{"compound": "TmCo2Ge2", "space_group": "I4/mmm", "system": "(100) surface, 3.9 Å film", "method": "SOGGA", "spin polarization around the Fermi energy [%]": -76.62, "maximum spin magnetic moment on a single atom [μB]": 1.312}
{"compound": "SnRbCl2I", "space_group": "P-1", "method": "r²SCAN", "ΔHf [eV per atom]": -1.47}
{"compound": "Ba15ZrCa8Au8", "space_group": "I4mm", "method": "HISS", "density of states within about 0.4 eV of the Fermi energy [states/eV per atom]": 0.817}
{"compound": "Pb6Te3SeS2", "space_group": "Pmmm", "method": "r²SCAN", "atomic volume [A^3/atom]": 31.3}
{"compound": "Zn6Ir2Mg", "system": "(11-20) thin film, ~7 Å thick ({10-10} of the parent hexagonal lattice), outermost Zn replaced by Cd", "method": "HISS+SOC", "density of states within about 0.2 eV of the Fermi energy [states/eV per atom]": 0.343}
{"compound": "AsSCl", "space_group": "P3m1", "method": "rVV10", "direction-averaged hole mass mh (harmonic mean) [mₑ]": 0.961, "shear modulus (VRH average) [GPa]": 16.50, "Young's modulus (Voigt–Reuss–Hill average) [GPa]": 42.36, "C11 [GPa]": 84.75, "C12 [GPa]": 31.80, "C13 [GPa]": 14.37}
{"compound": "ZnNi8Si2", "space_group": "Immm", "method": "MACE-MPA-0 (machine-learned potential)", "atomic volume [A^3/atom]": 11.4}
{"compound": "In4P3Sb", "space_group": "Amm2", "system": "Te_Sb defect, 1 of 4 replaced", "method": "HSE06", "remark": "doubtful: it includes the strain energy of another functional's geometry", "substitutional energy [eV]": 0.35}
{"compound": "monoclinic indium vanadate", "space_group": "C2/m", "system": "Ge_V defect (site 1 of 2), 1 of 4 replaced", "method": "LDA", "net spin magnetization integrated over the cell [μB]": 1, "maximum spin magnetic moment on a single atom [μB]": 0.310}
{"compound": "Au5Pd4", "space_group": "I4/mmm", "system": "(100) facet, 17.0 Å thick layer", "method": "r²SCAN", "density of states within about 0.2 eV of the Fermi energy [states/eV per atom]": 0.592}
{"compound": "In5Rh", "space_group": "I4/mcm", "system": "Mg_In defect (10-fold site), 1 of 20 replaced", "method": "r²SCAN", "density of states within about 0.4 eV of the Fermi energy [states/eV per atom]": 0.415}
{"compound": "SnAuMg4", "space_group": "R-3m", "system": "Mn_Mg defect (10-fold site), 1 of 16 replaced", "method": "HSE06", "remark": "doubtful", "net spin magnetization integrated over the cell [μB]": 4.136}
{"compound": "CdBaSbF", "space_group": "P4/nmm", "method": "r²SCAN", "lattice parameter along the a axis [Å]": 4.617, "measured": "a = 4.579, c = 9.74 Å (200 K, diffraction)"}
{"compound": "Zr2Hf3C2N3", "space_group": "I4mm", "system": "(110) facet, 4.6 Å thick layer", "method": "GGA-PBEsol", "density of states within about 0.2 eV of the Fermi energy [states/eV per atom]": 0.401}
{"compound": "Zn13Au3", "space_group": "Amm2", "system": "neutral Zn_Au defect (next to 1 Au and 11 Zn), cell size N_atoms = 32", "method": "r2SCAN+SOC", "density of states within about 0.4 eV of the Fermi energy [states/eV per atom]": 0.280}
{"compound": "ScHfIrRh", "space_group": "F-43m", "system": "Ru substituting for Rh, 1 in 8", "method": "r²SCAN", "density of states within about 0.4 eV of the Fermi energy [states/eV per atom]": 0.582}